formula & symmetry & case & functional & remark & result & expt. \\
\hline
TiTa₂Al₂ & P4/mbm, tetragonal & - & r2SCAN meta-GGA & - & density of states N(E) averaged over approximately EF ± 0.2 eV 0.582 states/eV per atom; arithmetic mean of the Voigt and Reuss shear moduli 108.8 GPa; Young's modulus (Voigt–Reuss–Hill average) 266.9 GPa; elastic stiffness constant C11 297.6 GPa; elastic stiffness constant C12 66.01 GPa; elastic stiffness constant C13 126.2 GPa & - \\
Pb₂Cd₆Se₇S & Cm, monoclinic & lattice fixed to that of Pb₂Sn₆Se₇S & r2SCAN meta-GGA & - & calculated bandgap energy 0.9 eV & - \\
ZnSiO3 & Amm2 & - & WC & - & average volume per atom 13 Å³ per atom & ZnSiO3 (C2/c): volume 11.05 Å³/atom (diffraction) \\
Nb₂AlN & P6₃/mmc, hexagonal & -2.4% isotropic strain within the (101̄0) plane & MACE-MPA-0 (machine-learned potential) & - & strain energy 12.27 meV/atom; mean in-plane normal stress in the tension-positive convention -6.173 GPa & - \\
Ba4Mg3Li & P4/mmm & - & PET-OMAD-S (machine-learned potential) & - & formation enthalpy 0.0 eV atom⁻¹ & - \\
NbCu₃ & Fm3̄m, cubic & - & r2SCAN meta-GGA & - & average volume per atom 13 Å³ per atom & - \\
AuCl₃ & P2₁/c, monoclinic & +0.75% isotropic strain within the (001) plane & r2SCAN+D3(BJ) & - & median optical transition energy 4.557 eV & - \\
ordered Cu₃Si₀.₅Ge₀.₅ & Pmm2, orthorhombic & uniaxial strain ε = -1% along [100] & r2SCAN meta-GGA & - & calculated bandgap energy 0.0 eV & - \\
C₆H₄F₄Br₂P₂ & P1̄, triclinic & - & rVV10 & - & calculated lowest direct band-gap energy E_dir 2.866 eV & - \\
MgPb₄S₅ & R3̄m, rhombohedral & -1.5% [112̄0] uniaxial strain, lateral dimensions fixed & r2SCAN meta-GGA & - & calculated bandgap energy 0.5 eV & - \\
La₂SnI₂ & R3̄m, rhombohedral & - & rVV10 & doubtful: the gap is so narrow that the bands may be inverted & hole effective mass mh* harmonically averaged over directions 0.644 m_0 & - \\
Sn₂Pb₃S₂Se₃ & R3m, rhombohedral & - & r2SCAN-L & doubtful: it includes the strain energy of another functional's geometry & formation enthalpy -0.6 eV atom⁻¹ & - \\
CaMgCo₄ & F4̄3m, cubic & uniaxial strain ε = +1.5% along [001] & DFT-LDA & - & average volume per atom 13 Å³ per atom & - \\
Fr₃NaBrCl₃ & Amm2, orthorhombic & - & HSE06 hybrid DFT & - & strong optical absorption onset E_onset at 10 μm⁻¹ 6.306 eV; reflectance at 589 nm 5.435 %; refractive index at 589 nm 1.608; k (589 nm) 0.000; refractive index at 193 nm 1.901; k (193 nm) 0.166 & - \\
Sb₆S₂Te₇ & C2/m, monoclinic & - & MACE-MPA-0+D3(BJ) (machine-learned potential) & without LO-TO splitting & highest phonon wavenumber at q = 0 (without LO–TO splitting) 208 cm-1 & - \\
PbMn₂F₆ & P3̄1m, trigonal & FM spin arrangement & optB88-vdW & - & net magnetization 1.1 Bohr magnetons per atom & - \\
ZrRh₂Sn & Fm3̄m, cubic & lattice fixed to that of ZrCo₂Sn & WC & - & calculated bandgap energy 0.0 eV & - \\
CoAu₇ & I4/mmm, tetragonal & lattice fixed to that of CoPd₇ & r2SCAN meta-GGA & - & density of states N(E) averaged over approximately EF ± 0.2 eV 0.280 states/eV per atom; spin polarization P close to the Fermi level -8.07 %; highest spin magnetic moment among all atomic sites 1.966 Bohr magnetons & - \\
Sr₂Mg₂SiGe & P2₁/m, monoclinic & - & r2SCAN meta-GGA & - & cell length a 8.813 Å; b-axis lattice constant 4.545 Å; unit-cell parameter c 8.813 Å; mass density 3.456 g/cm3; avg. NN distance rNN 2.977 Å; β (conventional cell) 117.9 degrees & - \\
MgTaOs₂ & P4/mmm, tetragonal & - & DFT (PBEsol) & - & density of states N(E) averaged over approximately EF ± 0.2 eV 0.650 states/eV per atom; average electron speed at the Fermi level 4.430 10⁵ m/s; arithmetic mean of the Voigt and Reuss shear moduli 106.8 GPa; Young's modulus (Voigt–Reuss–Hill average) 274.9 GPa; elastic stiffness constant C11 377.2 GPa; elastic stiffness constant C12 174.3 GPa & - \\
C₆H₁₂S₂ & P1̄, triclinic & - & HSE06+D3 & - & maximum first-shell bond length around sulfur 1.793 Å & - \\
PbCd₅S₄Se₂ & P3m1, trigonal & - & TPSS & - & calculated bandgap energy 0.9 eV & - \\
Ti₆MoCo₅ & Immm, orthorhombic & - & DFT (PBEsol) & - & calculated bandgap energy 0.0 eV & - \\
Ca₄SnGeTe₆ & C2/m, monoclinic & - & revTPSS & - & calculated bandgap energy 1.2 eV & - \\
Ta₂W₃Ti₂ & R3̄m, rhombohedral & lattice fixed to that of Ta₂W₃Mo₂ & DFT (PBEsol) & - & elastic stiffness constant C33 315.0 GPa; elastic stiffness constant C44 65.83 GPa; Poisson's ratio (Hill) 0.362; polycrystalline longitudinal sound velocity 4.623 km/s; shear sound speed (polycrystalline) 2.152 km/s; elastic Debye temperature θD 286.1 K & - \\
Bi₆Se₄S₂Te₃ & C2/m, monoclinic & - & r2SCAN+D3(BJ) & - & conduction-band effective mass 0.17 m_0 & - \\
Rb₂MnCl₆ & Fm3̄m, cubic & ↑↑ spin arrangement & DFT (PBEsol) & - & average volume per atom 26 Å³ per atom & Rb2MnCl6 (Fm-3m): volume 26.45 Å³/atom (diffraction) \\
B1 GaAs & - & - & WC & - & average volume per atom 19 Å³ per atom & GaAs (F-43m): volume 22.59 Å³/atom (diffraction) \\
TaFe₃ & Pm3̄m, cubic & - & r2SCAN meta-GGA & doubtful & formation enthalpy 0.2 eV atom⁻¹ & - \\
Ge₃SeTe₂ & Pmmn, orthorhombic & - & MACE-MPA-0 (machine-learned potential) & - & average volume per atom 26 Å³ per atom & - \\
ZrTe₃ & P4/nmm, tetragonal & - & MACE-MPA-0 (machine-learned potential) & - & formation enthalpy -0.4 eV atom⁻¹ & - \\
C₂H₁₂Ga₂N₂ & P2₁/c, monoclinic & +2.25% shear deformation between [001] and [010] & r2SCAN+rVV10 & - & hole effective mass mh* harmonically averaged over directions 3.701 m_0 & - \\